crystal  space group  system  expt.  functional  remark  result
ZrSiO4  F-43m  -  -  r²SCAN  doubtful  hole mass (harmonic mean over directions) 2.096 m_e
HfGeSi4N8  Pm, monoclinic  -  -  GFN1-xTB (tight binding)  doubtful  hole mass (harmonic mean over directions) 3.598 m_e
NbTaO5  P2_1/m, monoclinic  -  -  GGA-PBEsol  -  hole mass (harmonic mean over directions) 2.280 m_e
ZnPbSSe  R3m, rhombohedral  -  -  WC  -  hole mass (harmonic mean over directions) 0.448 m_e
ordered Sn0.1Si0.4Ge0.5  Imm2, orthorhombic  -  -  vdW-DF-cx  -  hole mass (harmonic mean over directions) 0.099 m_e
ordered Ga0.2Al0.8P  Imm2, orthorhombic  -  -  PBE+D2  -  hole mass (harmonic mean over directions) 0.322 m_e
ordered ScTa0.5Nb0.5O4  I-4, tetragonal  (001) in-plane biaxial strain of -3%, no out-of-plane cell relaxation  -  r²SCAN  -  hole mass (harmonic mean over directions) 1.574 m_e; mean in-plane stress, positive in tension -17.55 GPa
Ga3PAs2  P3m1, trigonal  2 GPa  -  GLLB-SC  -  hole mass (harmonic mean over directions) 0.178 m_e
titanium(IV) oxide(B)  C2/m, monoclinic  biaxially strained by +1.6% in the (001) plane  unstrained TiO2 (anatase, I41/amd): hole mass = 0.8 m_e  AM05  doubtful  hole mass (harmonic mean over directions) 3.972 m_e
ordered AlP0.5Sb0.5  R3m, rhombohedral  -3% [0001] uniaxial strain  -  GLLB-SC  -  hole mass (harmonic mean over directions) 0.259 m_e
bismuth chromite  R32, rhombohedral  -  BiCrO3 (C2/c): ordered moment = 2.55 μB (for Cr, by neutron diffraction)  PBE+U  -  hole mass (harmonic mean over directions) 1.070 m_e; largest spin moment on one atom 2.948 μB
Al2LuLaO6  I-42m, tetragonal  -  -  optB86b-vdW  -  hole mass (harmonic mean over directions) 1.035 m_e
W4S5Se3  Pm  +2% biaxial strain in the (001) plane  -  SCAN  -  hole mass (harmonic mean over directions) 0.674 m_e
cubic sodium tetrathioantimonate  -  -  -  r²SCAN  -  hole mass (harmonic mean over directions) 0.996 m_e
AlGa5Sb6  P3m1, trigonal  1.5 GPa  -  GGA-PBE  -  hole mass (harmonic mean over directions) 0.054 m_e
GaNaTe2  I-42d, tetragonal  -  -  r²SCAN  -  hole mass (harmonic mean over directions) 0.425 m_e
ordered GaP0.125As0.75Sb0.125  Pmm2, orthorhombic  biaxially strained by -1% in the (001) plane  -  GGA-PBEsol  -  hole mass (harmonic mean over directions) 0.067 m_e; energy relative to the unstrained cell 1.779 meV/atom; mean in-plane stress, positive in tension -1.158 GPa
SnSi5Ge6  C2, monoclinic  biaxially strained by +1% in the (010) plane  -  GGA-PBE  -  hole mass (harmonic mean over directions) 0.081 m_e; energy relative to the unstrained cell 1.831 meV/atom; mean in-plane stress, positive in tension 1.246 GPa
Sr2PtSeO6  C2/m  -  -  GGA-PBEsol  doubtful  hole mass (harmonic mean over directions) 3.450 m_e
CrWO6  Cmm2, orthorhombic  -  -  GGA-PBE  doubtful  hole mass (harmonic mean over directions) 1.862 m_e
YScN2  I41/amd  -  -  LAK  -  hole mass (harmonic mean over directions) 0.392 m_e
Ba2SrTi3O9  Cm  +1% biaxial strain in the (001) plane  -  PBE+U  -  hole mass (harmonic mean over directions) 1.234 m_e
HfAl2BaO6  P4/mmm, tetragonal  2.5 GPa  -  revPBE  doubtful  hole mass (harmonic mean over directions) 1.855 m_e
ordered LiTa0.5Nb0.5O3  R3, rhombohedral  4.5 GPa  -  r²SCAN  -  hole mass (harmonic mean over directions) 2.181 m_e